First-principles data

Ba2InSbSe5 [Cmc21], on the r2SCAN+rVV10 structure; G₀W₀@HSE06; calculated E_gap: 1.91 eV [experiment: band gap 1.92 eV (powder)]
tetragonal Pb2CsBr5; HSE06+D3; calculated E_gap: 3.85 eV [experiment: optical gap 3.26 eV (tetragonal, powder, UV-visible absorption spectroscopy)]
BiVO2(SeO3)2 [P21/c]; r2SCAN+rVV10; calculated E_gap: 2.40 eV
DyVO4 (dysprosium vanadate) [I4_1/amd, no. 141], at the r2SCAN geometry; DD-r2SCANH (remark: 4f levels left out); calculated E_gap: 5.54 eV [experiment: band gap 3.72 eV (powder, diffuse reflectance)]
sillenite-type Bi12GeO20, at the r2SCAN geometry; r2SCAN with spin-orbit coupling; calculated E_gap: 2.62 eV [experiment: band gap 3.2 eV (single crystal)]
gamma-CsPbI3 [Pnma], on the r2SCAN+rVV10 structure; CAM-B3LYP; calculated E_gap: 4.68 eV
ilmenite-type sodium bismuthate; r2SCANh; calculated E_gap: 2.57 eV [experiment: band gap 2.53 eV]
fluorite thorium dioxide; LAK; calculated E_gap: 4.95 eV [experiment: band gap 6.0 eV (fluorite)]
chalcopyrite copper aluminum ditelluride; PBE0; calculated E_gap: 2.86 eV [experiment: band gap 2.06 eV]
empressite (AgTe), structure from r2SCAN with the rVV10 vdW correction; PBEsol with ACBN0's U's; calculated E_gap: 0.63 eV [experiment: band gap 0.73 eV (orthorhombic)]
BiCuOSe (bismuth copper oxyselenide) [P4/nmm, no. 129], at the r2SCAN geometry; LC-ωPBE; calculated E_gap: 5.22 eV [experiment: band gap 0.8 eV (ZrSiCuAs type, indirect)]
Ho2Ba3P4S16 [Pbcn, no. 60], at the r2SCAN geometry; r2SCANh (remark: 4f levels left out); calculated E_gap: 3.38 eV
alpha-germanium monosulfide, structure from r2SCAN with the rVV10 vdW correction; HISS; calculated E_gap: 1.94 eV [experiment: band gap 1.6 eV]
Zn3P2S8 [P-4n2, no. 118], at the r2SCAN geometry; G₀W₀@r2SCAN; calculated E_gap: 4.13 eV [experiment: band gap 3.12 eV (optical)]
barite (barium sulfate); B3LYP; calculated E_gap: 8.15 eV
orthorhombic strontium hafnate [Pnma, no. 62], at the r2SCAN geometry; HISS; calculated E_gap: 6.71 eV [experiment: SrHfO3 (Pnma): band gap 6.1 eV (film, spectroscopic ellipsometry)]
rock salt lanthanum phosphide [Fm-3m, no. 225], structure from r2SCAN with the rVV10 vdW correction; HISS; calculated E_gap: 0.31 eV
K3B6O10Cl (KBOC) [R3m, no. 160], at the r2SCAN geometry; HLE17; calculated E_gap: 6.88 eV
RbCuZrS3 [Cmcm]; MS2; calculated E_gap: 0.77 eV [experiment: band gap 1.44 eV (diffuse reflectance)]
Li(H2SeO3)(HSeO3) (lithium trihydrogen selenite) [Pc, no. 7], at the r2SCAN geometry; r2SCAN with spin-orbit coupling; calculated E_gap: 4.79 eV [experiment: optical gap 4.9 eV (single crystal, 293 K, optical absorption edge)]
K3B6O10Br [R3m, no. 160], at the r2SCAN geometry; QSGW with the vertex; calculated E_gap: 9.27 eV
cubic yttrium oxide [Ia-3, no. 206], at the r2SCAN geometry; HSE06 with spin-orbit coupling; calculated E_gap: 5.65 eV [experiment: band gap 5.6 eV (approximate value)]
KSbSe2 [P-1, no. 2], structure from r2SCAN with the rVV10 vdW correction; r2SCANh; calculated E_gap: 2.17 eV
Tl3AsS4 [Pnma]; PBE0; calculated E_gap: 3.34 eV [experiment: band gap 1.8 eV]
hexagonal GaInO3 [P6_3/mmc, no. 194], at the r2SCAN geometry; LC-ωPBE; calculated E_gap: 8.75 eV [experiment: GaInO3 (β-Ga2O3 type, C2/m): band gap 3.3 eV (approximate)]
spinel ZnFe2O4 [Fd-3m], on the r2SCAN+U structure; G₀W₀@HSE06 with spin-orbit coupling; calculated E_gap: 3.71 eV [experiment: band gap 1.96 eV]
pyrite-type manganese diselenide, at the r2SCAN geometry; TASK; calculated E_gap: 1.29 eV
K2SiO3 [P21/c]; r2SCANh; calculated E_gap: 5.38 eV
CdCs2Ge3Se8 [P2_12_12_1, no. 19], structure from r2SCAN with the rVV10 vdW correction; TASK; calculated E_gap: 2.40 eV [experiment: band gap 2.49 eV (orthorhombic)]
SnAg2BaS4 [I222, no. 23], at the r2SCAN geometry; r2SCAN with spin-orbit coupling; calculated E_gap: 0.81 eV [experiment: band gap 1.77 eV (powder, UV-Vis-NIR diffuse reflectance)]
Cd4As2I3 [Pa-3, no. 205], structure from r2SCAN with the rVV10 vdW correction; HSE06 with spin-orbit coupling; calculated E_gap: 2.14 eV
Li2SiO3 (lithium metasilicate) [Cmc2_1, no. 36], at the r2SCAN geometry; CAM-B3LYP; calculated E_gap: 10.49 eV